- B2 CoAl, on the lattice of CoFe: revPBE theoretical band gap 0.00 eV; vs measured: unstrained CoAl (Pm-3m): band gap 0 eV (metallic, no gap)
- Fe4Ni in I4/mmm: r2SCAN+rVV10 D(E) averaged from about 0.2 eV below to about 0.2 eV above EF 0.686 states/eV per atom, DOS spin polarization near EF -61.40 %, maximum local spin moment 2.911 Bohr magnetons
- ZnLaScO4 in I4mm: DFT-PBEsol electron effective mass 0.66 m_e
- SiC in P-6m2: GFN1-xTB (tight binding) D(E) averaged from about 0.2 eV below to about 0.2 eV above EF 0.404 states/eV per atom, mean carrier speed at the Fermi energy 5.701 10⁵ m/s, energy relative to the P63mc (form 1) phase 1351 meV/atom
- cubic perovskite CsMgF3: DFT-PBE electron effective mass 0.44 m_e
- zinc-blende CdO, -1.5% biaxial strain in the (001) plane: LAK (remark: doubtful: the differences between the cells may be largely numerical noise or rounding) lowest zone-centre optic mode frequency (negative when imaginary) 343.0 1/cm
- BaMnSb2 in I4/mmm, at 2 GPa: DFT (r2SCAN) net magnetic moment μ 0.00 μ_B/atom
- cubic CdF2, -3.6% biaxial strain in the (001) plane: DFT-PBEsol volume 12.5 Å³ per atom; vs measured: unstrained CdF2 (Fm-3m): volume 13.03 Å³/atom (diffraction)
- AlNbO4 in P-42_1m: CHGNet 0.3.0 (machine-learned potential) volume 11.1 Å³ per atom
- HfNbC2 in P4/mmm, on the lattice of TaNbC2: DFT-PBE D(E) averaged from about 0.2 eV below to about 0.2 eV above EF 0.288 states/eV per atom, mean carrier speed at the Fermi energy 7.159 10⁵ m/s, polycrystalline shear modulus in the Voigt-Reuss-Hill approximation 231.9 GPa, polycrystalline Young's modulus (Hill) 567.1 GPa, elastic tensor component C11 631.2 GPa, elastic tensor component C12 255.9 GPa
- Fe7Pt8Ni in Cmmm: DFT-PBEsol volume 13.3 Å³ per atom
- Na2La2Cr3O10 in Immm: PBE+U theoretical gap between occupied and unoccupied bands at the sampled k-points (may overestimate the band gap, reported as 0 below 0.1 eV) 0.00 eV
- RbKVO3 in Cmcm: PBE+U formation energy per atom -2.23 eV per atom
- Cu: DFT-PBEsol calculated density 9.307 g cm⁻³, mean nearest-neighbour distance 2.522 Å, unit-cell edge length a 3.566 Å, average distance from the Cu site to its 12 nearest neighbors 2.522 Å; vs measured: density 8.96 g/cm³ (fc cubic, 293 K), a = 3.62 Å (fcc, 300 K)
- CdMnSSe in Cm, -1% biaxial strain in the (001) plane: optB88-vdW maximum local spin moment 4.499 Bohr magnetons, strain energy Es 1.001 meV/atom, average in-plane stress (σxx + σyy)/2 (tensile > 0) -0.591 GPa
- B2 TiRu, at 5 GPa: PET-OMat-S (machine-learned potential) volume 14.3 Å³ per atom; vs measured: TiRu (Pm-3m) at ambient pressure: volume 14.47 Å³/atom (diffraction)